First-principles data

AuCuBi$_2$O$_2$S$_2$ in P-4m2 by rev-vdW-DF2 → mean atomic volume 17 A^3/atom
Sc4CoNi3Ga8 in Cm by GGA-PBEsol → mean atomic volume 15 A^3/atom
NaBaCdSb in F-43m by r²SCAN → mean atomic volume 33 A^3/atom
Nb2Re2S7Te in Pm, +1.5% uniaxial strain along [010] by HSE06+D3 → mean atomic volume 19 A^3/atom
CrRuIrGa in R3m, +1% strain applied along the [1-100] axis by PET-OMat-S (machine-learned potential) → mean atomic volume 14 A^3/atom
PbPd$_6$Bi in P4/mmm by GGA-PBEsol → mean atomic volume 17 A^3/atom
CsGaSe$_2$ in C2/c by SevenNet-l3i5+D3(BJ) (machine-learned potential) → mean atomic volume 34 A^3/atom
La$_3$Al$_{15}$Ti$_5$O$_{37}$ in Cc by r²SCAN (remark: doubtful: the cell isn't fully relaxed) → mean atomic volume 10 A^3/atom; vs lab value: volume = 9.93 Å³/atom (293 K, diffraction)
Al$_7$P$_6$Sb in R3m by PET-OMat-S (machine-learned potential) → mean atomic volume 22 A^3/atom
ScInAlN$_3$ in P3m1, -1.2% strain applied along the [0001] axis by GGA-PBEsol → mean atomic volume 13 A^3/atom
Lu$_2$Zn$_3$Si in Fmmm by HSE → mean atomic volume 19 A^3/atom
Pb in I4/mmm by HSE → mean atomic volume 31 A^3/atom; vs lab value: Pb (Fm-3m): volume = 30.32 Å³/atom (diffraction)
Ir$_4$Rh$_4$Zn$_4$Al$_3$In in P-42m by HSE → mean atomic volume 14 A^3/atom
Nb$_2$WMoSe$_8$ in Pmm2, +1.5% strain applied along the [100] axis by GFN1-xTB (tight binding) (remark: doubtful: it relaxed to a cell whose proportions differ from the given one's by over 8%) → mean atomic volume 19 A^3/atom
Fe2NiAlC in P4/mmm by GGA-PBEsol → mean atomic volume 10 A^3/atom
Sr$_2$TeSeV$_4$O$_{16}$ in C2/m, under an applied pressure of 4.5 GPa by SevenNet-0 (machine-learned potential) → mean atomic volume 14 A^3/atom
LiTiPtGa in P-43m by TPSS → mean atomic volume 14 A^3/atom
SrYGa$_8$ in C2/m by GGA-PBEsol → mean atomic volume 20 A^3/atom
Cd$_2$Cu$_2$PAs in P-6m2 by rSCAN → mean atomic volume 18 A^3/atom
C$_4$H$_6$N$_2$S$_2$Sn in Pmmn, under an applied pressure of 3 GPa by r2SCAN+D3(BJ) → mean atomic volume 12 A^3/atom; vs lab value: C4H6N2S2Sn (Pmmn) at ambient pressure: volume = 13.92 Å³/atom (174 K, diffraction)
CuFeBr2I2 in P1, -2% biaxial strain in the (010) plane by GGA-PBEsol → mean atomic volume 31 A^3/atom
Au7Cu in I4/mmm by HISS → mean atomic volume 17 A^3/atom
Ag$_4$SnSiS$_2$Te$_4$ in Cm, +2.4% strain applied along the [010] axis by GGA-PBEsol → mean atomic volume 27 A^3/atom
Ba$_4$SrO$_5$ in I4/m by HSE → mean atomic volume 20 A^3/atom
PbNb6S16 in Amm2, at 1 GPa by GGA-PBEsol → mean atomic volume 22 A^3/atom
PtAgCu$_2$Al$_6$ in P3m1 by EAM (force field) → mean atomic volume 17 A^3/atom
Mn$_2$Ga$_5$ in P4/mbm by GGA-PBEsol → mean atomic volume 14 A^3/atom; vs lab value: volume = 15.19 Å³/atom (293 K, diffraction)
B19 TiPd by LDA → mean atomic volume 15 A^3/atom; vs lab value: TiPd (Pm-3m): volume = 16.08 Å³/atom (diffraction)
GaAlBP$_3$ in Imm2 by r²SCAN → mean atomic volume 17 A^3/atom
HfMoSi$_3$C$_5$ in P3m1 by PET-MAD-S 1.6 (machine-learned potential) → mean atomic volume 12 A^3/atom
CrSi (chromium monosilicide) in P2$_1$3, -1.5% strain applied along the [110] axis by MACE-MPA-0 (machine-learned potential) → mean atomic volume 12 A^3/atom; vs lab value: unstrained CrSi (P213): volume = 12.33 Å³/atom (diffraction)
VTaMnGe in F-43m by GGA-PBEsol → mean atomic volume 14 A^3/atom